Simulation summary

We ran DFT (r2SCAN) on kyanite (Al<sub>2</sub>SiO<sub>5</sub>) (space group P-1) (under 4.5 GPa) and found that its lattice constant a is 5.525 Å, its lattice constant b is 7.068 Å, its lattice constant c is 7.796 Å, its density is 3.754 g/cm³, its mean distance to the nearest neighbour is 1.711 Å and its shortest distance from Si to its first shell of neighbours is 1.618 Å. When Al2SiO5 (P-1) is measured, a = 7.12, b = 7.848, c = 5.574 Å (single crystal, single-crystal X-ray diffraction, on the paper's own axes). When Al2SiO5 (kyanite, P-1) at ambient pressure is measured, the density is 3.62 g/cm³ (single crystal). We ran DFT (PBEsol) on GaAlO3 (space group Cm) (-2% uniaxial strain along [001]) and found that its lattice constant a is 12.19 Å, its lattice constant b is 2.982 Å, its lattice constant c is 5.608 Å, its density is 4.841 g/cm³, its mean distance to the nearest neighbour is 1.821 Å and its shortest distance from Ga to its first shell of neighbours is 1.818 Å. We ran DFT (PBE) on Cd<sub>2</sub>In<sub>3</sub>GaO<sub>8</sub> (space group R-3m) (-1.6% (0001) biaxial strain) and found that its lattice constant a is 6.420 Å, its lattice constant c is 15.86 Å, its density is 6.750 g/cm³, its mean distance to the nearest neighbour is 2.112 Å, its shortest distance from O to its first shell of neighbours is 2.060 Å and its longest distance from O to its first shell of neighbours is 2.204 Å. We ran DFT (r2SCAN) on ZrTiWSi<sub>6</sub> (space group P2) (-1.5% (001) biaxial strain) and found that its lattice constant a is 4.704 Å, its lattice constant b is 6.490 Å, its lattice constant c is 4.788 Å, its density is 6.377 g/cm³, its mean distance to the nearest neighbour is 2.523 Å and its shortest distance from W to its first shell of neighbours is 2.547 Å. When PdPb<sub>2</sub> (space group I4/mcm) ([001] axis strained uniaxially by +3%) is calculated with DFT (r2SCAN), the lattice constant a is 6.873 Å, the lattice constant c is 6.084 Å, the density is 12.04 g/cm³, the mean distance to the nearest neighbour is 2.984 Å, the shortest distance from Pb to its first shell of neighbours is 2.984 Å and the longest distance from Pb to its first shell of neighbours is 3.794 Å. When unstrained PdPb2 (Fe2B type, I4/mcm) is measured, a = 6.835, c = 5.821 Å. When L12 Fe<sub>3</sub>Ga is calculated with DFT (PBEsol), the lattice constant a is 3.618 Å, the density is 8.319 g/cm³, the mean distance to the nearest neighbour is 2.558 Å, the shortest distance from Ga to its first shell of neighbours is 2.558 Å and the longest distance from Ga to its first shell of neighbours is 2.558 Å. When it is measured, a = 3.679 Å (diffraction). When MnP-type PdSi (-0.75% (001) biaxial strain) is calculated with DFT (PBE), the lattice constant a is 5.575 Å, the lattice constant b is 3.434 Å, the lattice constant c is 6.244 Å, the density is 7.474 g/cm³, the mean distance to the nearest neighbour is 2.452 Å and the shortest distance from Si to its first shell of neighbours is 2.452 Å. Experiment gives PdSi (Pnma) a = 5.617, b = 3.391, c = 6.153 Å (diffraction, on the paper's own axes). Experiment gives unstrained PdSi (MnP type, Pnma) a density of 7.62 g/cm³ (X-ray density). When PbBr<sub>2</sub> (space group Pnma) ([100] axis strained uniaxially by +2%) is calculated with rev-vdW-DF2, the lattice constant a is 7.690 Å, the lattice constant b is 4.437 Å, the lattice constant c is 12.95 Å, the density is 5.519 g/cm³, the mean distance to the nearest neighbour is 3.060 Å and the shortest distance from Pb to its first shell of neighbours is 3.060 Å. In the lab, unstrained PbBr2 (orthorhombic, Pnma) shows a density of 6.69 g/cm³ (298 K).